Computed values

Compound & Space group & System & Theory & Remark & Result & observed \\
\hline
V$_{2}$Sc & P6/mmm & +3% biaxial strain in (0001), no Poisson relaxation & r2SCAN meta-GGA & - & density of states within about 0.2 eV of the Fermi level 0.824 states/eV per atom; mean Fermi velocity 3.108 10⁵ m/s; energy relative to the unstrained cell 26.73 meV/atom; mean in-plane stress, positive in tension 8.162 GPa & - \\
Zn2SnSiP4 & I-4 & - & PET-OMat-S (machine-learned potential) & - & shear modulus (Hill average) 46.70 GPa; Young's modulus (Hill average) 115.4 GPa; elastic constant C11 114.2 GPa; elastic constant C12 50.22 GPa; elastic constant C13 52.30 GPa; elastic constant C33 115.8 GPa & - \\
Ga$_{5}$P$_{3}$As$_{2}$ & C2 & - & DFT-LDA & - & volume 21 Å³ per atom & - \\
C$_{2}$CuN$_{2}$Se$_{2}$ & C2/m & under 2 GPa & SOGGA11 & doubtful & net magnetic moment 0.0 μB per atom & - \\
C$_{20}$H$_{16}$Cl$_{4}$Cu$_{4}$P$_{4}$ & P$\bar{1}$ & - & HSE06+D3(BJ) & - & theoretical smallest direct gap 2.697 eV; shear modulus (Hill average) 4.13 GPa; Young's modulus (Hill average) 11.14 GPa; Poisson's ratio (Hill average) 0.350 & - \\
Sc$_{2}$S & P6$_{3}$mc & under 2 GPa & r2SCAN meta-GGA & - & change in volume -2.390 % & - \\
CoV & Pm$\bar{3}$m & uniaxial strain ε = -1.5% along [111] & PBEsol+DMFT & - & theoretical band gap 0.0 eV & - \\
Mg$_{3}$Cd$_{4}$S$_{2}$Se$_{5}$ & R3m & - & r2SCAN meta-GGA & - & hole mass (harmonic mean over directions) 0.625 m_e & - \\
SnIn$_{5}$Sb$_{2}$AsTe & P1 & - & PET-OMat-S+D3(BJ) (machine-learned potential) & - & formation energy -0.1 eV per atom & - \\
Sc2STe2 & R-3m & - & HSE06 hybrid DFT & - & theoretical band gap 0.5 eV & - \\
SnGe4S3Te2 & R3m & +1.6% biaxial strain in the (0001) plane & DFT-LDA & - & volume 23 Å³ per atom & - \\
keatite (SiO2) & P43212 & -1.5% uniaxial strain along [001] & HSE06 hybrid DFT & - & theoretical smallest direct gap 7.509 eV & unstrained SiO2 (P42/mnm): optical gap 8.75 eV (single crystal, 290 K, optical absorption threshold) \\
RhTeBr & R3m & - & rVV10 & - & formation energy -0.5 eV per atom & - \\
C$_{7}$H$_{4}$BrNO & P2$_{1}$ & under 2 GPa & HSE06+D3 & - & theoretical band gap 3.5 eV & - \\
Ti6Nb3FeCo2 & Cmmm & - & mBEEF & doubtful: it includes the strain energy of another functional's geometry & formation energy -0.2 eV per atom & - \\
Ag$_{2}$FeSc$_{6}$ & Amm2 & - & DFT (PBEsol) & - & volume 20 Å³ per atom & - \\
Rb2PbSn2Se4 & C2/m & - & HSE06 hybrid DFT & - & formation energy -0.8 eV per atom & - \\
FeRh4AuGa2 & P4/mmm & +3% biaxial strain in the (001) plane & DFT (PBEsol) & - & strain normal to the (001) plane -5.407 % & - \\
Ta2Pd3Au4 & C2/m & - & r2SCAN meta-GGA & - & density 16.61 g/cm³; mean distance to the nearest neighbour 2.778 Å; lattice constant a 9.127 Å; lattice constant b 3.938 Å; lattice constant c 8.614 Å; β of the conventional cell 108.5 ° & - \\
6H-SiC & - & initial structure: P63mc, variant 1 & r2SCAN meta-GGA & - & theoretical band gap 2.4 eV & band gap 3.0 eV (6H, UV-Vis-NIR transmission) \\
LuLiSn2 & P4/nmm & - & PET-OMAD-S (machine-learned potential) & - & elastic constant C44 32.59 GPa; Poisson's ratio (Hill average) 0.277; longitudinal speed of sound in a polycrystal 3.354 km/s; transverse speed of sound in a polycrystal 1.862 km/s; elastic Debye temperature 219.6 K & - \\
In$_{2}$Li$_{2}$SiS$_{6}$ & Cc & - & HSE06 hybrid DFT & - & theoretical smallest direct gap 3.296 eV; shear modulus (Hill average) 18.29 GPa; Young's modulus (Hill average) 45.21 GPa; Poisson's ratio (Hill average) 0.236; longitudinal speed of sound in a polycrystal 4.120 km/s; transverse speed of sound in a polycrystal 2.422 km/s & band gap 3.61 eV (powder) \\
NbTaPb$_{4}$O$_{9}$ & P3c1 & - & MACE-MPA-0 (machine-learned potential) & without LO-TO splitting & highest zone-center phonon frequency 709 cm⁻¹ & - \\
NiTa$_{3}$W$_{2}$ & Cm & - & r2SCAN meta-GGA & - & theoretical band gap 0.0 eV & - \\
AlGaLi$_{2}$O$_{4}$ & Pmn2$_{1}$ & - & DFT (PBEsol) & - & formation energy -2.4 eV per atom & - \\
CO$_{2}$-III & Cmce & under 6 GPa & r²SCAN+D3(BJ) & - & volume 11 Å³ per atom & CO2 (Pa-3) at ambient pressure: volume 14.82 Å³/atom (150 K, diffraction) \\
Ga$_{2}$CdZnCu$_{2}$S$_{6}$ & P1 & biaxially strained by +1.2% in the (001) plane & DD-RSH-CAM & - & theoretical smallest direct gap 2.192 eV & - \\
Mg6SnO8 & Fm-3m & +0.75% biaxial strain in the (001) plane & HSE06 hybrid DFT & - & density 4.164 g/cm³; mean distance to the nearest neighbour 2.082 Å; shortest distance from Mg to its first shell of neighbours 2.120 Å; longest distance from Mg to its first shell of neighbours 2.151 Å; strain normal to the (001) plane -0.571 % & - \\
MnIr8 & I4/mmm & - & vdW-DF-cx & - & net magnetic moment 0.1 μB per atom & - \\
Al$_{3}$Cr$_{4}$ & I4/mmm & biaxially strained by +1.6% in the (001) plane & DFT (PBEsol) & doubtful & theoretical band gap 0.0 eV & - \\
IrBa$_{2}$S$_{6}$ & Fm$\bar{3}$m & - & HSE06 hybrid DFT & - & density of states within about 0.2 eV of the Fermi level 0.901 states/eV per atom & - \\
C$_{6}$H$_{4}$S$_{4}$ & P2$_{1}$/c & under 6 GPa & r²SCAN+D3(BJ) & - & lattice constant a 12.80 Å; lattice constant b 3.520 Å; lattice constant c 16.94 Å; density 2.224 g/cm³; mean distance to the nearest neighbour 1.301 Å; shortest distance from C to its first shell of neighbours 1.075 Å & - \\